Calculated properties

## BHfN2Cl (space group I-4m2)
PBEsol results
remark: doubtful
extraordinary minus ordinary refractive index: 0.038

## silica (SiO₂) (space group No. 63)
r2SCAN results
calculated lowest direct bandgap: 6.189 eV
measured: SiO2 (P42/mnm): optical gap 8.75 eV (single crystal, 290 K, optical absorption threshold)

## InAg₇O₄ (space group No. 12)
PBE results
remark: doubtful: the gap is so narrow that the bands may be crossed or inverted
calculated lowest direct bandgap: 0.720 eV

## Li₂NbAsO₆ (space group No. 146), +3% uniaxial deformation along [0001]
PBEsol results
average Poisson strain: -0.152 %

## Al₂PAs (space group No. 160), +1.5% biaxial strain parallel to (0001), zero out-of-plane strain
PBE results
ΔE vs. the undeformed cell: 5.485 meV/atom
mean in-plane stress (negative in compression): 2.614 GPa

## MgCr₄O₇ (space group No. 15)
r2SCAN results
largest local magnetic moment (spin contribution): 2.960 Bohr magnetons

## SbB₅P₆ (space group No. 38)
PBE results
DOS within ~0.4 eV of E_F: 0.279 states/eV per atom

## Ti3Co2NiSi3 (space group Amm2), +2.25% biaxial strain in the (001) plane
RPBE results
DOS within ~0.2 eV of E_F: 0.758 states/eV per atom